Task: estimate the DFT (PBE) result for TiGeO$_4$ (Pmn2$_1$).
Answer: electron effective mass m* 0.58 m0

Q: What does revPBE+D3(BJ) give for MgHg2SnO5 (P3m1) (remark: doubtful: it includes the strain energy of another functional's geometry)?
A: The E$_f$ is -0.9 eV per atom.

Task: estimate the DFT (PBEsol) result for SnGeSeS3 (P1) (-1.5% uniaxial strain along [001], other dimensions held).
Answer: total energy per atom referenced to zero strain 1.005 meV atom⁻¹ and uniaxial stress (tension positive) -0.669 GPa

Q: What does DFT-LDA give for GeSiN2O (Cc) (-1.5% biaxial strain in the (001) plane) (remark: doubtful)?
A: The hole conductivity effective mass (directional harmonic mean) is 2.292 m0.

Task: estimate the DFT (PBEsol) result for RbCsSiBrI$_5$ (Imm2) ((001) in-plane biaxial strain of +1.6%).
Answer: average volume per atom 39 Å^3/atom

Q: What does DFT (r2SCAN) give for Al$_2$PAs (R3m) (+1% biaxial strain in (0001), no Poisson relaxation)?
A: The computed bandgap is 1.8 eV.

Task: estimate the GLLB-SC result for SnHfS$_2$Se$_2$ (P3m1) ((0001) in-plane biaxial strain of -1.5%).
Answer: hole conductivity effective mass (directional harmonic mean) 0.405 m0

Task: estimate the SevenNet-l3i5 (machine-learned potential) result for Al$_2$Ga$_2$GeO$_8$ (Cm) ((001) in-plane biaxial strain of -0.8%).
Answer: total energy per atom referenced to zero strain 1.403 meV atom⁻¹ and avg. in-plane stress (+ = tension) -2.606 GPa

Q: What does DFT (PBE) give for OsZn$_4$N$_4$ (P-43m)?
A: The average DOS within approximately ±0.2 eV of the Fermi level is 0.316 states/eV per atom.

Q: What does DFT (PBEsol) give for rutile hafnium oxide (+3% strain applied along the [110] axis) (remark: doubtful)?
A: The low-frequency dielectric constant is 31.
Experimentally, HfO2 (phase not stated) has a static permittivity of 25 (gate dielectric).

Q: What does DFT (PBEsol) give for GaInN$_2$ (P3m1) (P3m1 site ordering, fraction of unlike pairs = 25%)?
A: The average volume per atom is 13 Å^3/atom.

Q: What does RPBE give for NiCoFe$_2$B$_2$ (Fmm2) ((001) in-plane biaxial strain of +0.75%)?
A: The magnetic moment is 0.7 μB per atom.

Q: What does DFT-LDA give for Li$_8$GeO$_6$ (P6$_3$cm)?
A: The unit cell dimension a is 5.386 Å, the cell length c is 10.51 Å, the mass density is 2.821 g cm⁻³ and the average distance from each atom to its closest neighbor is 1.852 Å.
In experiments on it, a = 5.501, c = 10.722 Å (diffraction).

Task: estimate the PET-MAD-S 1.6+D3(BJ) (machine-learned potential) result for CdZnAsI (P3m1) (remark: without LO-TO splitting).
Answer: highest Γ-point phonon frequency 256 cm⁻¹

Task: estimate the DFT (PBEsol) result for GaSc$_2$N$_3$ (Immm).
Answer: average volume per atom 11 Å^3/atom

Q: What does DFT (PBE) give for PbGe$_7$ (Pmm2)?
A: The average DOS within approximately ±0.2 eV of the Fermi level is 0.091 states/eV per atom.